Calculated properties

Compound, Symmetry, Case, Theory, Remark, Result, experiment
quartz (silicon dioxide), P3221, at 4.5 GPa, GGA-PBE, doubtful, hole effective mass (harmonic mean over directions) 3.541 m_e, -
intermetallic RuGa3, P42/mnm, -, GGA-PBEsol, -, average volume per atom 17.3 Å^3/atom, volume = 17.56 Å³/atom (diffraction)
ordered Sn0.5Si0.5C4, Cm, -, r²SCAN, -, average volume per atom 8.3 Å^3/atom, -
cobalt ferrite, Fd-3m, at 5 GPa, DFT-LDA, -, total magnetic moment per atom 0.71 μ_B/atom, "CoFe2O4 (spinel, Fd-3m) at ambient pressure: saturation moment per atom = 0.529 μB (0 K)"
Ni3Ag3Sn2, P4mm, at 4 GPa, GGA-PBEsol, -, cell length a 3.979 Å; lattice parameter c 7.479 Å; crystallographic density Dx 10.34 g/cm3; mean distance to the closest neighbouring atom 2.627 Å; minimum first-shell distance around Ni 2.529 Å; first-shell Ni bond distance (max.) 3.202 Å, -
intermetallic CoV2, Fm-3m, -, SevenNet-0 (machine-learned potential), -, softest optical mode frequency at q = 0 (negative if unstable) 151.5 1/cm, -
rutile germania, -, +1.5% biaxial strain in the (001) plane, GGA-PBE, -, energy difference ΔE with respect to the unstrained lattice 3.569 meV/atom; average in-plane stress (tensile positive) 4.180 GPa, -
Pb2ZrTiO6, P4mm, -, GGA-PBEsol, doubtful, average electron effective mass 0.83 m_e, -
magnesium tin oxide MgSn5O6, P4mm, -0.8% biaxial strain in the (001) plane, r²SCAN+D3(BJ), -, ε⊥ (normal to the (001) plane) 0.729 %, -
ordered Mg0.5Zn0.5O, Pmmn, -1% biaxial strain in the (010) plane, GGA-PBEsol, -, cell length a 2.978 Å; lattice parameter b 4.280 Å; lattice parameter c 5.927 Å; crystallographic density Dx 5.349 g/cm3; mean distance to the closest neighbouring atom 2.090 Å; minimum first-shell distance around Zn 2.120 Å, -
Na5NiSO2, P4/mmm, -, r²SCAN, doubtful: it includes the strain energy of another functional's geometry, formation energy -1.25 eV per atom, -
CdSnSe2, P4mm, -, rev-vdW-DF2, -, formation energy -0.25 eV per atom, -